Highest zone-center phonon (calculated without LO-TO splitting): calculated and measured

K3Ta(O2)4 (I-42m). Calculations give 901 cm⁻¹ with r2SCAN, 905.3 cm⁻¹ with r2SCAN+D3(BJ)-ATM and 902.8 cm⁻¹ with PBEsol. Experiment gives 833 cm⁻¹ (powder, room-temperature Raman).

monoclinic NiWO4. Calculations give 917 cm⁻¹ with PBE0, 823 cm⁻¹ with AM05, 915 cm⁻¹ with HSE06, 823 cm⁻¹ with PBEsol, 814 cm⁻¹ with rVV10, 801 cm⁻¹ with BLYP, 826 cm⁻¹ with LDA and 823 cm⁻¹ with vdW-DF3-opt2. Measurements give 887 cm⁻¹ (powder, Raman scattering), 892 cm⁻¹ (monoclinic wolframite, single crystal, 300 K, polarized Raman scattering), 890 cm⁻¹ (wolframite, monoclinic P2/c, powder, Raman spectroscopy) and 891 cm⁻¹ (wolframite, monoclinic, powder, Raman).

KAlMo2O8 (P-3m1). Calculations give 1016 cm⁻¹ with r2SCAN and 994.8 cm⁻¹ with PBEsol. Experiment gives 1003 cm⁻¹ (powder, 295 K, Raman spectroscopy).

defect chalcopyrite CdGa2Te4 (I-4). Calculations give 217 cm⁻¹ with r2SCAN+rVV10, 223 cm⁻¹ with HSEsol, 221.5 cm⁻¹ with LDA, 216.3 cm⁻¹ with PET-OMAD-S (machine-learned potential), 201.6 cm⁻¹ with PBE, 215 cm⁻¹ with r2SCANh, 215.1 cm⁻¹ with PBEsol and 212 cm⁻¹ with r2SCAN. Measurements give 234 cm⁻¹ (Raman scattering).

zircon-type GdAsO4. Calculations give 827 cm⁻¹ with PET-OMat-S (machine-learned potential), 829.4 cm⁻¹ with SevenNet-l3i5 (machine-learned potential), 895 cm⁻¹ with PBE0, 847.4 cm⁻¹ with PBEsol, 876.6 cm⁻¹ with r2SCAN and 893.8 cm⁻¹ with HSE06. Measurements give 887 cm⁻¹ (polarised Raman).

fergusonite SmNbO4. Calculations give 810 cm⁻¹ with r2SCAN. Measurements give 808.7 cm⁻¹ (polycrystal, Raman).

C2H3N (P21/c). Calculations give 3037 cm⁻¹ with rVV10, 3127 cm⁻¹ with r2SCAN+D3(BJ), 3157 cm⁻¹ with HSE06+D3(BJ), 2994 cm⁻¹ with LDA, 3020 cm⁻¹ with PET-OMAD-S+D3(BJ) (machine-learned potential) and 3038 cm⁻¹ with vdW-DF2. Measurements give 3000 cm⁻¹ (81 K, infrared transmission).

NaVSi2O6 (C2/c). Calculations give 1045 cm⁻¹ with r2SCAN+U. Experiment gives 1042 cm⁻¹ (powder, 295 K, Raman scattering).

TiOBr (Pmmn). Calculations give 578 cm⁻¹ with r2SCAN+U+rVV10. Experiment gives 598 cm⁻¹ (single crystal, 100 K, polarized Raman scattering).

Cs3Bi2Br9 (P-3m1). Calculations give 195 cm⁻¹ with r2SCAN+rVV10, 189.8 cm⁻¹ with r2SCAN and 187.6 cm⁻¹ with PBEsol. In the lab it is 192 cm⁻¹ (trigonal (I), powder, 300 K, Raman), 190 cm⁻¹ (vacancy-ordered layered perovskite, 300 K, Raman spectroscopy) and 191.1 cm⁻¹ (powder, 295 K, Raman scattering).

C (Fd-3m). Calculations give 1306 cm⁻¹ with PBEsol, 1324 cm⁻¹ with LDA, 1260 cm⁻¹ with PET-OMat-S+D3(BJ) (machine-learned potential), 1291 cm⁻¹ with PBE, 1323 cm⁻¹ with r2SCAN, 1281 cm⁻¹ with revPBE, 1372 cm⁻¹ with HSE06 and 1375 cm⁻¹ with PBE0. Experiment gives 1332 cm⁻¹ (diamond, single crystal, Raman) and 1331 cm⁻¹ (diamond, Raman).

LiAuC2 (P-6m2). Calculations give 2003 cm⁻¹ with PBEsol, 2052 cm⁻¹ with LDA, 1992 cm⁻¹ with PET-MAD-S 1.6 (machine-learned potential), 2001 cm⁻¹ with SOGGA and 2034 cm⁻¹ with r2SCAN. Experiment gives 1998 cm⁻¹ (Raman).

Al5C3N (P63mc). Calculations give 864.1 cm⁻¹ with PBEsol and 893 cm⁻¹ with r2SCAN. Measurements give 855 cm⁻¹ (powder, Raman backscattering).

C3H5N3O4 (Cc). Calculations give 3246 cm⁻¹ with rVV10, 3332 cm⁻¹ with r2SCAN+D3(BJ) and 3323 cm⁻¹ with PET-MAD-S 1.6+D3(BJ) (machine-learned potential). In the lab it is 3142 cm⁻¹ (infrared).

Nd2O3 (P-3m1). Calculations give 464 cm⁻¹ with r2SCAN. Measurements give 437 cm⁻¹ (powder, Raman spectroscopy).

Cs3Sb2Br9 (P-3m1). Calculations give 210 cm⁻¹ with r2SCAN+rVV10. Experiment gives 210 cm⁻¹ (layered vacancy-ordered perovskite, powder, 300 K, Raman spectroscopy) and 210.9 cm⁻¹ (trigonal layered halide perovskite, powder, Raman scattering).